Q: What does DFT (PBEsol) give for BaCaMgTe₃ (Cmcm) (biaxial ε_∥ = -1.5%, (100) plane)?
A: The volume is 32.4 Å³/atom.

Task: estimate the DFT (PBEsol) result for ordered Sc₀.₇₅Ga₀.₂₅N (Pmmm).
Answer: volume 10.8 Å³/atom

Task: estimate the SevenNet-0+D3(BJ) (machine-learned potential) result for Rb2LiRhBr6 (P-3m1) (+2% uniaxial strain along [11-20]).
Answer: volume 28.8 Å³/atom

Task: estimate the r2SCAN meta-GGA result for In₄NP₂As (Cm).
Answer: volume 23.4 Å³/atom

Task: estimate the LAK result for KYSTe (R3m).
Answer: volume 31.1 Å³/atom

Q: What does SevenNet-l3i5 (machine-learned potential) give for Ag₂HgSiTe₄ (I-42m)?
A: The volume is 32.7 Å³/atom.

Task: estimate the r2SCAN meta-GGA result for Si₃GeSn₂ (P3m1) (biaxial ε_∥ = -2.25%, (0001) plane).
Answer: volume 24.3 Å³/atom

Task: estimate the DFT (PBEsol) result for β-Cu₂HgI₄ (I-42m) (+3% axial strain in the [001] direction).
Answer: volume 32.1 Å³/atom
In the lab, unstrained Cu2HgI4 (I-42m) shows a volume of 32.45 Å³/atom (diffraction).

Q: What does PET-OMAD-S (machine-learned potential) give for CuAu-ordered CuInS₂ (P-4m2)?
A: The volume is 20.8 Å³/atom.
In the lab, CuInS2 (I-42d) shows a volume of 21.22 Å³/atom (diffraction).

Task: estimate the r2SCAN meta-GGA result for ZrVC (Cmmm).
Answer: volume 13.9 Å³/atom

Task: estimate the r²SCAN+SOC result for CsMg4PAs2 (P4/mmm) (-1% biaxial strain in the (100) plane).
Answer: volume 25.9 Å³/atom

Task: estimate the HSE06 hybrid DFT result for Lu3GeS2 (P-3m1).
Answer: volume 21.3 Å³/atom

Task: estimate the DFT-LDA result for ScAgS₂ (P-3m1).
Answer: volume 17.7 Å³/atom

Task: estimate the DFT (PBEsol) result for BaZnSn (C2/m) (remark: doubtful).
Answer: volume 27.7 Å³/atom
Experimentally, BaZnSn (P63/mmc) has a volume of 31.37 Å³/atom (diffraction).

Q: What does r2SCAN meta-GGA give for Cs₂AcLaSeS₃ (Pm)?
A: The volume is 35.0 Å³/atom.

Q: What does DFT (PBEsol) give for BaCdGe (P6₃/mmc)?
A: The volume is 29.4 Å³/atom.
In experiments on BaCdGe (P63/mmc), the volume is 29.99 Å³/atom (diffraction).

Task: estimate the r2SCAN meta-GGA result for LiRu₂Si (Fm-3m).
Answer: volume 12.0 Å³/atom

Task: estimate the r2SCAN meta-GGA result for CsRb2InBr3Cl (Pm) (-0.8% biaxial strain in the (001) plane).
Answer: volume 40.7 Å³/atom

Q: What does SevenNet-l3i5 (machine-learned potential) give for ordered In₀.₇₅Al₀.₂₅Sb₀.₅As₀.₅ (C2) (P = 1 GPa)?
A: The volume is 30.6 Å³/atom.

Task: estimate the r2SCAN meta-GGA result for Ba2Eu2InGa3Al4 (I4mm).
Answer: volume 26.9 Å³/atom

Task: estimate the r2SCAN meta-GGA result for monoclinic Cu₂SnS₃ (+0.5% axial strain in the [001] direction).
Answer: volume 20.0 Å³/atom
In the lab, unstrained Cu2SnS3 (Cc) shows a volume of 20.06 Å³/atom (293 K, diffraction).

Task: estimate the r2SCAN meta-GGA result for Ti₃VSi₂ (Cmmm).
Answer: volume 14.6 Å³/atom

Task: estimate the PET-OMat-S (machine-learned potential) result for Sc₂AsN (P4/mmm).
Answer: volume 16.4 Å³/atom

Task: estimate the TM result for ScInS₂ (R-3m).
Answer: volume 22.0 Å³/atom

Task: estimate the mBEEF result for YLa₂Al₂ (Cmmm).
Answer: volume 30.7 Å³/atom

Q: What does DFT (PBEsol) give for Cs₂TlTaSe₄ (I-42m)?
A: The volume is 35.8 Å³/atom.

Task: estimate the r²SCAN+D4 result for cristobalite-type PNO (I2₁2₁2₁) (-0.8% axial strain in the [100] direction).
Answer: volume 12.1 Å³/atom

Task: estimate the PET-OMAD-S (machine-learned potential) result for Al₂TeSe₄ (I4/m) (-1% axial strain in the [110] direction).
Answer: volume 24.8 Å³/atom

Q: What does optB88-vdW give for ordered Hf₀.₅Zr₀.₅Br₄ (P2)?
A: The volume is 32.0 Å³/atom.

Task: estimate the r²SCAN+SOC result for SrMo₂Si₂C (P4/mmm).
Answer: volume 16.5 Å³/atom

Task: estimate the r2SCAN meta-GGA result for ordered Ba₀.₅Sr₀.₅LaF₅ (C2).
Answer: volume 15.8 Å³/atom

Q: What does rev-vdW-DF2 give for AlBN₂ (Cm) (biaxial ε_∥ = +1.5%, (001) plane)?
A: The volume is 9.3 Å³/atom.